Crystal	Symmetry	System	experimental value	Method	Remark	Result
B4CoFe5Mn2	Pm, No. 6	-	-	LDA	-	unit cell dimension a 4.961 angstrom; cell length b 4.012 angstrom; cell parameter along the c axis 4.971 angstrom; density ρ 8.245 g/cm3; average distance from each atom to its closest neighbor 2.075 angstrom; angle β between the conventional lattice vectors a and c 90.54 deg
3R-La2Ni7	-	+1% biaxial strain in the (0001) plane	unstrained La2Ni7 (Ce2Ni7 type, P63/mmc): density = 8.36 g/cm³ (X-ray density, X-ray powder diffraction)	PBEsol	-	unit cell dimension a 5.001 angstrom; cell parameter along the c axis 36.03 angstrom; density ρ 8.793 g/cm3; average distance from each atom to its closest neighbor 2.530 angstrom; shortest Ni–neighbor distance in the first coordination shell 2.422 angstrom; first-shell Ni bond distance (max.) 2.848 angstrom
AlLu2Mg	Fm-3m, No. 225	-	-	vdW-DF-cx	-	volume 23 Å³/atom
ordered Sn0.2Si0.8C	R3m, No. 160	at 12 GPa	-	r²SCAN	-	calculated energy gap 1.3 eV
RhRu5	Pmm2, No. 25	-	-	MACE-MPA-0 (machine-learned potential)	-	formation enthalpy 0.0 eV atom⁻¹
CoPd2Si6	Immm	-	-	PBEsol	-	volume 15 Å³/atom
GeHf2N4	Pm, No. 6	-	-	PET-OMat-S (machine-learned potential)	-	min. optical phonon freq. at Γ (imag. as negative) 55.49 cm⁻¹
SSe3Sn6Te2	C2/m, No. 12	-	-	PBEsol	-	volume 27 Å³/atom
Hg3S2Se	Cm	-	-	r²SCAN	-	volume 27 Å³/atom
ordered Cd0.5Zn0.5Se	P-4m2, No. 115	-	-	MACE-MPA-0 (machine-learned potential)	-	elastic stiffness coefficient c44 25.59 GPa
ordered InTe0.25S0.75	-	two-dimensional crystal, +2% biaxial strain in its plane	-	PW91	doubtful	electron affinity χ 4.0 eV
AlNi	R-3m, No. 166	-	-	PBE	-	N(E) within ~0.2 eV of EF 0.729 states/eV per atom; Drude plasma energy ħω_p averaged over directions 5.641 eV; Drude ħω_p (ab-plane component) 5.660 eV; Drude plasma frequency for light polarized along c 5.603 eV; orientation-averaged ρλ product 8.098 10⁻¹⁶ Ω m²; resistivity–mean free path product in the basal plane 7.764 10⁻¹⁶ Ω m²
AlN2Y	R-3m, No. 166	-	-	PET-MAD-S 1.6 (machine-learned potential)	-	elastic stiffness coefficient c44 115.3 GPa; Poisson's ratio from the Hill-averaged bulk and shear moduli 0.264; polycrystalline longitudinal sound velocity 7.895 km/s; shear sound speed (polycrystalline) 4.470 km/s; elastic-constant Debye temperature TD 658.0 K
6H-CSi	-	+4.5% biaxial strain in the (0001) plane	unstrained CSi (6-layer polytype, P63mc): volume = 10.36 Å³/atom (diffraction)	MEAM (force field)	-	volume 11 Å³/atom
bcc Nb	-	-	volume = 18.56 Å³/atom (diffraction)	PBEsol	-	volume 18 Å³/atom
NaLiGa2Se4	C2221	+1.5% uniaxial strain along [010]	-	PBEsol	-	first-shell Li bond distance (max.) 2.633 angstrom; average lateral strain -0.358 %
wurtzite CdS	P6_3mc, No. 186	-	volume = 25.12 Å³/atom (diffraction)	PBE+D3(BJ)	-	volume 25 Å³/atom
CSi7	Pmm2, No. 25	-	-	GFN1-xTB (tight binding)	-	volume 19 Å³/atom
SrTi2Mn2O9	Pmmn	-	-	r²SCAN	-	magnetic moment per atom 0.4 μB per atom
2H-AlN	-	+2% uniaxial strain along [11-20]	unstrained AlN (P63mc): volume = 10.43 Å³/atom (diffraction)	PBE	-	volume 11 Å³/atom
K4O4Sn	P-1, No. 2	-1.5% biaxial strain in the (001) plane	unstrained K4O4Sn (P-1): density = 3.12 g/cm³	PBEsol	-	unit cell dimension a 6.390 angstrom; cell length b 6.392 angstrom; cell parameter along the c axis 9.896 angstrom; density ρ 3.186 g/cm3; average distance from each atom to its closest neighbor 2.276 angstrom; shortest Sn–neighbor distance in the first coordination shell 1.968 angstrom
Mg7Ti	Fm-3m, No. 225	-	-	r²SCAN+rVV10	-	magnetic moment per atom 0.3 μB per atom
In2TeP	R-3m	-	-	SevenNet-0 (machine-learned potential)	-	Voigt–Reuss–Hill shear modulus 22.71 GPa; E_VRH 58.44 GPa; elastic stiffness coefficient c11 76.52 GPa; elastic stiffness coefficient c12 28.09 GPa; elastic stiffness coefficient c13 32.26 GPa; elastic stiffness coefficient c33 72.40 GPa
In4Se3S	P3m1	-	-	PET-OMat-S+D3(BJ) (machine-learned potential)	-	volume 29 Å³/atom
H3MnRb	Pm-3m, No. 221	-	-	PBEsol	-	volume 13 Å³/atom
WMoSe3Te	P3m1	at 4.5 GPa	-	PBE+D3(BJ)	-	unit cell dimension a 3.281 angstrom; cell parameter along the c axis 12.54 angstrom; density ρ 9.156 g/cm3; average distance from each atom to its closest neighbor 2.548 angstrom; shortest W–neighbor distance in the first coordination shell 2.528 angstrom; first-shell W bond distance (max.) 2.530 angstrom
CoPtSi2	Pmc2_1, No. 26	+2.4% uniaxial strain along [100]	-	r²SCAN	-	N(E) within ~0.2 eV of EF 0.162 states/eV per atom
Co2Rh	C2/m, No. 12	-	-	MACE-MPA-0 (machine-learned potential)	-	min. optical phonon freq. at Γ (imag. as negative) 102.3 cm⁻¹
C3Ge3Si4Sn2	P3m1, No. 156	-	-	PET-OMAD-S (machine-learned potential)	-	min. optical phonon freq. at Γ (imag. as negative) 46.83 cm⁻¹
ordered Ge2.5Si0.5N4	Pm, No. 6	+2% uniaxial strain along [001]	-	PBE	-	first-shell Ge bond distance (max.) 1.901 angstrom; average lateral strain -0.575 %
Sn3C2Si	Cm	-	-	PBEsol	-	volume 19 Å³/atom
brownmillerite In2O5Sr2	-	+1.6% uniaxial strain along [100]	-	PBE	doubtful	hole effective mass mh* harmonically averaged over directions 0.773 mₑ